orthorhombic SnLi2TeO6 [Pnn2, No. 34] | GW (G0W0@r2SCAN) | calculated least direct gap: 5.04 eV | quasiparticle weight at valence top: 0.78 | quasiparticle weight at conduction bottom: 0.83 | calculated band gap with spin-orbit coupling: 5.05 eV | calculated least direct gap with spin-orbit coupling: 5.05 eV [lab value: band gap 4.0 eV]
Sr(OH)Cl·2H2O [P4/nmm] | HSE06 | calculated least direct gap: 6.84 eV | calculated band gap with spin-orbit coupling: 6.83 eV
monoclinic InSr5S6 [C2/m, No. 12] | HSE06 | calculated least direct gap: 0.82 eV
monoclinic C15H15CuNO5 [P21, No. 4] | HSE06 | calculated least direct gap: 3.45 eV
monoclinic PuYI6 [C2, No. 5] | HSE06 | calculated least direct gap: 2.81 eV
triclinic Ag2BaSiTeS3 [P1, No. 1] | HSE06 | calculated least direct gap: 1.77 eV | calculated band gap with spin-orbit coupling: 1.76 eV | calculated least direct gap with spin-orbit coupling: 1.76 eV
Ba2Ni(BO3)2 [C2/m] | HSE06 | calculated least direct gap: 5.26 eV
triclinic Mn3Nd2Sb4S12 [P-1, No. 2] | HSE06 (remark: 4f levels left out) | calculated least direct gap: 2.03 eV | calculated band gap with spin-orbit coupling: 1.71 eV